DFT results

revTPSS gives ordered SnS₀.₂₅Se₀.₇₅ (P4/mmm, No. 123) a volume of 26.1 Å³/atom. SevenNet-l3i5 (machine-learned potential) predicts that NaY2FeO6 (R-3) has a volume of 12.5 Å³/atom. BLYP gives lead titanate (Amm2, No. 38) a volume of 13.8 Å³/atom. As measured, PbTiO3 (P4mm) has a volume of 12.68 Å³/atom (298 K, diffraction). SevenNet-0 (machine-learned potential) gives CoCu (P-6m2) a volume of 11.4 Å³/atom. DFT (PBEsol) predicts that ordered Sc₀.₇₅Al₀.₂₅N (C2/m, No. 12) has a volume of 10.5 Å³/atom. DFT (r2SCAN) predicts that B2 thallium chloride has a volume of 28.2 Å³/atom. Measurements on TlCl (Pm-3m) find a volume of 29.68 Å³/atom (diffraction). DFT (PBEsol) gives Pt2PdIrSi4 (Pm) a volume of 14.6 Å³/atom. DFT (LDA) predicts that indium sulfide (R-3m, No. 166) has a volume of 21.3 Å³/atom. Measurements on In2S3 (R-3c) find a volume of 21.83 Å³/atom (diffraction). DFT (PBEsol) gives Ga₃Y₂N₅ (I4/mmm, No. 139) a volume of 11.8 Å³/atom. DFT (PBE) gives willemite-II silicon nitride (under uniaxial strain of -2.4% in the [111] direction) a volume of 9.6 Å³/atom. In the lab, unstrained Si3N4 (P63/m) shows a volume of 10.39 Å³/atom (200 K, diffraction). DFT (r2SCAN) predicts that AuBiSe2 (R-3m) has a volume of 24.3 Å³/atom. PBE+U predicts that In₂Fe₂Ba₄O₉ (Fmmm, No. 69) has a volume of 17.5 Å³/atom.